According to PBEsol, a Sn atom occupying an Al lattice site in MoSi2-type FeAl2 in I4/mmm (substitution level 1/18) has an a of 3.007 Å, a cell length c of 8.473 Å, an average bond length at the dopant site (14 nearest neighbors) of 2.768 Å and a volume change per atom of 2.377 %.

At the PBE+D3(BJ) level, a vanadium atom occupying a W lattice site in 3R-tungsten disulfide in R3m (8.33% V substitution) shows an a of 3.161 Å, a cell length c of 17.84 Å, an average bond length at the dopant site (6 nearest neighbors) of 2.352 Å and a volume change per atom of -1.164 %.

At the r2SCAN level, Ta2NbC3 in P-3m1 shows an a of 3.163 Å and a cell length c of 7.746 Å.

At the PBE level, cubic perovskite CsHgF3 in Pm-3m shows an a of 4.672 Å. Experiment gives CsHgF3 (Pm-3m) a = 4.57 Å.